DFT results

[DFT-r2SCAN] AlGa₂As₃ (P3m1): transverse sound velocity v_t of the polycrystalline aggregate = 3.132 km s⁻¹, elastic Debye temperature θ_D = 364.6 K
[DFT-PBEsol] GaSc5N6 (P-6m2): transverse sound velocity v_t of the polycrystalline aggregate = 4.133 km s⁻¹, elastic Debye temperature θ_D = 588.4 K
[DFT (LDA)] Ga₂AlN₃ (I4̄m2): transverse sound velocity v_t of the polycrystalline aggregate = 4.655 km s⁻¹, elastic Debye temperature θ_D = 695.4 K
[DFT-PBE] GaAlPSb (Pmm2): transverse sound velocity v_t of the polycrystalline aggregate = 2.984 km s⁻¹, elastic Debye temperature θ_D = 336.1 K, hole effective mass (harmonic mean over directions) = 0.164 m₀
[GFN1-xTB (tight binding)] Si-III: transverse sound velocity v_t of the polycrystalline aggregate = 4.297 km s⁻¹, elastic Debye temperature θ_D = 521.8 K [experiment: Debye temperature = 517 K (polycrystal, calorimetric, low-temperature heat capacity); Si (Fd-3m): transverse speed of sound = 5.39 km/s (single crystal)]
[DFT-PBE] tetragonal WO₃ (P4/nmm): transverse sound velocity v_t of the polycrystalline aggregate = 3.657 km s⁻¹, elastic Debye temperature θ_D = 497.6 K [experiment: WO3 (phase not stated): Debye temperature = 380 K (1 to 55 K, calorimetric, heat capacity)]
[DFT-PBEsol] LiCu₇O₄ (C2/m): transverse sound velocity v_t of the polycrystalline aggregate = 1.191 km s⁻¹, elastic Debye temperature θ_D = 174.7 K
[DFT-PBE] TiMoN (P2₁/c): transverse sound velocity v_t of the polycrystalline aggregate = 3.535 km s⁻¹, elastic Debye temperature θ_D = 510.8 K
[DFT-PBEsol] Al₆P₄SbAs (Cm): transverse sound velocity v_t of the polycrystalline aggregate = 3.690 km s⁻¹, elastic Debye temperature θ_D = 435.9 K
[GFN1-xTB (tight binding)] TiS₂ (Pa3̄): transverse sound velocity v_t of the polycrystalline aggregate = 4.148 km s⁻¹, elastic Debye temperature θ_D = 536.7 K [experiment: TiS2 (P-3m1): Debye temperature = 234 K (calorimetric, from T^3 term, counting one atom per mole, low-temperature heat capacity)]
[DFT-r2SCAN] bcc Sb: transverse sound velocity v_t of the polycrystalline aggregate = 1.876 km s⁻¹, elastic Debye temperature θ_D = 209.0 K [experiment: Sb (rhombohedral, R-3m): Debye temperature = 200 K (298 K, calorimetric); Sb (α-As type, R-3m): transverse speed of sound = 1800 m/s, or 1.8 km/s]
[r²SCAN+D3(BJ)] Ga3PAs2 (Imm2): transverse sound velocity v_t of the polycrystalline aggregate = 3.224 km s⁻¹, elastic Debye temperature θ_D = 382.2 K
[DFT-PBE] KBiHf2O6 (C2/m): transverse sound velocity v_t of the polycrystalline aggregate = 2.348 km s⁻¹, elastic Debye temperature θ_D = 295.1 K
[DFT-PBEsol] TiTaGe2 (Pmm2): transverse sound velocity v_t of the polycrystalline aggregate = 2.660 km s⁻¹, elastic Debye temperature θ_D = 351.0 K
[SevenNet-l3i5 (machine-learned potential)] ZrWAlC (P3̄m1), P3m1 order with 17% unlike pairs: transverse sound velocity v_t of the polycrystalline aggregate = 2.524 km s⁻¹, elastic Debye temperature θ_D = 336.2 K
[DFT-PBE] spinel MgCo₂O₄, started as Fd-3m: transverse sound velocity v_t of the polycrystalline aggregate = 3.808 km s⁻¹, elastic Debye temperature θ_D = 595.8 K
[DFT-PBEsol] fluorite HfO₂: transverse sound velocity v_t of the polycrystalline aggregate = 3.304 km s⁻¹, elastic Debye temperature θ_D = 501.6 K [experiment: HfO2 (P21/c): Debye temperature = 484 K (polycrystal, from elastic constants, from sonic-resonance elastic moduli)]
[optB88-vdW] PtS₂ (Pa3̄): transverse sound velocity v_t of the polycrystalline aggregate = 2.341 km s⁻¹, elastic Debye temperature θ_D = 302.8 K
[DFT-r2SCAN] Pb2ScVO6 (Amm2): transverse sound velocity v_t of the polycrystalline aggregate = 2.236 km s⁻¹, elastic Debye temperature θ_D = 310.9 K
[DFT-PBE] hexagonal close-packed Pd: transverse sound velocity v_t of the polycrystalline aggregate = 1.742 km s⁻¹, elastic Debye temperature θ_D = 236.2 K [experiment: Pd (fcc, Fm-3m): transverse speed of sound = 1900 m/s; Pd (phase not stated): Debye temperature = 275 K (calorimetric, at T about half the Debye temperature)]
[DFT-PBEsol] PdSi (Pmmn): transverse sound velocity v_t of the polycrystalline aggregate = 2.587 km s⁻¹, elastic Debye temperature θ_D = 360.1 K
[DFT (LDA)] GeSi₃ (Cmcm): transverse sound velocity v_t of the polycrystalline aggregate = 4.446 km s⁻¹, elastic Debye temperature θ_D = 538.6 K
[DFT (LDA)] TaSi (Cmmm): transverse sound velocity v_t of the polycrystalline aggregate = 2.848 km s⁻¹, elastic Debye temperature θ_D = 382.3 K
[DFT-PBE] Al₃As₂Sb (Imm2): transverse sound velocity v_t of the polycrystalline aggregate = 3.050 km s⁻¹, elastic Debye temperature θ_D = 342.1 K